Ca3NiVO6 (R-3c) by r2SCAN => ΔHf -2.73 eV per atom
cinnabar (HgS) (P3221), +1.5% equibiaxial strain in (11-20) by r2SCAN+D3(BJ) => volume 24.6 Å³/atom; vs experiment: unstrained HgS (P3221): volume = 23.55 Å³/atom (diffraction)
VMnAl2 (P4/mmm) by OFR2 (remark: doubtful: it includes the strain energy of another functional's geometry) => ΔHf -0.27 eV per atom
CSe2 (Pbcn) by SCAN+rVV10 (remark: doubtful) => electron band mass 1.34 m_e
NdPd2Ge2 (I4/mmm) by PET-OMat-S (machine-learned potential) => volume 19.3 Å³/atom
FePtNi14 (Amm2) by MACE-MPA-0 (machine-learned potential) (remark: without LO-TO splitting) => maximum zone-center phonon frequency (no LO-TO splitting) 287 cm⁻¹
In4Al2PSb5 (P3m1) by PET-OMAD-S (machine-learned potential) => single-crystal elastic constant C44 18.50 GPa, νH 0.303, Vickers hardness HV from an empirical formula 3.163 GPa, longitudinal sound velocity vl (polycrystalline) 3.795 km s⁻¹, transverse wave speed cT in a polycrystalline solid 2.018 km s⁻¹, θD^el 213.7 K
Cr2Ir2Co2GaSi (P-4m2) by r2SCAN => B0 233 GPa